First-principles data

formula & symmetry & case & method & remark & result & experimental value \\
\hline
In2GaSb3 & Imm2, no. 44 & - & SevenNet-0 (machine-learned potential) & without LO-TO splitting & maximum zone-center phonon frequency (no LO-TO splitting) 170 cm⁻¹ & - \\
FeCoNi2 & Pmm2, no. 25 & -1% uniaxial strain along [001] & DFT-PBE & - & first-shell Ni bond distance (max.) 2.564 Å; mean lateral strain ε_lat 0.291 % & - \\
ZnLu2O4 & I4/mmm & - & MACE-MPA-0 (machine-learned potential) & - & volume 12.0 Å³ per atom & - \\
wurtzite LiF & P63mc & -2% biaxial strain in the (11-20) plane & CHGNet 0.3.0 (machine-learned potential) & - & volume 10.4 Å³ per atom & unstrained LiF (Fm-3m): volume 8.17 Å³/atom (diffraction) \\
HfCoSi2 & Pmmm, no. 47 & - & DFT-PBEsol & - & theoretical band gap 0.00 eV & - \\
SrRuO3 (monostrontium ruthenate) & I4/mcm, no. 140 & - & WC & - & density of states N(E) averaged over approximately E_F ± 0.2 eV 0.535 states/eV per atom; DOS spin polarization near E_F -19.26 %; largest atomic spin magnetic moment 1.060 μB & SrRuO3 (Pnma): ordered moment 1.4 μB (for Ru, neutron powder diffraction) \\
AlN (aluminium nitride) & P-6m2, no. 187 & - & LDA (VWN) & doubtful: it includes the strain energy of another functional's geometry & energy relative to wurtzite 782.2 meV/atom & - \\
Hf2S3Se & Imm2, no. 44 & - & optB88-vdW & - & theoretical E_g^dir 0.268 eV & - \\
PbSn4S5 & I4/mmm, no. 139 & +1% uniaxial strain along [110] & DFT-PBEsol & - & strain energy per atom 1.036 meV/atom; axial stress under uniaxial loading (tensile positive) 1.414 GPa & - \\
LaYSc2O6 & Cm & +1.5% uniaxial strain along [100] & DFT-r2SCAN & - & volume 13.4 Å³ per atom & - \\
Na3As-type trilithium phosphide & - & +1% biaxial strain in the (11-20) plane & DFT-HSE06 & - & theoretical band gap 1.37 eV & - \\
Zr3C & R-3c, no. 167 & on the lattice of Zr3O & DFT-PBEsol & - & theoretical band gap 0.00 eV & - \\
wurtzite magnesium monoxide & - & on the lattice of ZnO & DFT-PBEsol & - & wavenumber of the lowest-lying optical phonon at the Brillouin zone centre (negative if imaginary) 167.8 cm⁻¹ & - \\
BeZn2Se3 & Immm & - & DFT (LDA) & - & volume 17.0 Å³ per atom & - \\
TaNbO5 & Pmm2, no. 25 & +2% biaxial strain in the (001) plane & DFT-PBE & - & theoretical band gap 1.55 eV & - \\
AlSiGeTaO8 & I-4m2, no. 119 & - & DFT-r2SCAN & - & theoretical band gap 4.27 eV & - \\
NiHgZn2 & P4/mmm, no. 123 & - & PET-OMat-S (machine-learned potential) & - & bulk modulus B_0 58 GPa & - \\
MoAg & Cmmm, no. 65 & +2.4% biaxial strain in the (010) plane & LAK & - & theoretical band gap 0.00 eV & - \\
Sn2GePb2 & R3m, no. 160 & - & MACE-MPA-0 (machine-learned potential) & - & volume 35.7 Å³ per atom & - \\
CrGa4 & C2/m, no. 12 & +1% biaxial strain in the (001) plane & PET-OMat-S (machine-learned potential) & doubtful: it relaxed to a cell whose proportions differ from the given one's by over 8% & volume 15.3 Å³ per atom & - \\
Cs2TiF6 (cesium hexafluorotitanate(IV)) & P-3m1, no. 164 & - & PET-MAD-S 1.6 (machine-learned potential) & - & bulk modulus B_0 28 GPa & - \\
W4S3Se5 & P3m1, no. 156 & P3m1 order with 10% unlike pairs & RPBE & doubtful: it includes the strain energy of another functional's geometry & energy relative to the P3m1 ordering with 30% unlike pairs 2.543 meV/atom & - \\
NaCu3O2 & R-3m, no. 166 & at 2.5 GPa & BLYP & - & orientationally averaged effective hole mass (harmonic average) 0.767 m0 & - \\
Ta5Nb3C8 & R-3m, no. 166 & - & rev-vdW-DF2 & - & density of states N(E) averaged over approximately E_F ± 0.4 eV 0.329 states/eV per atom & - \\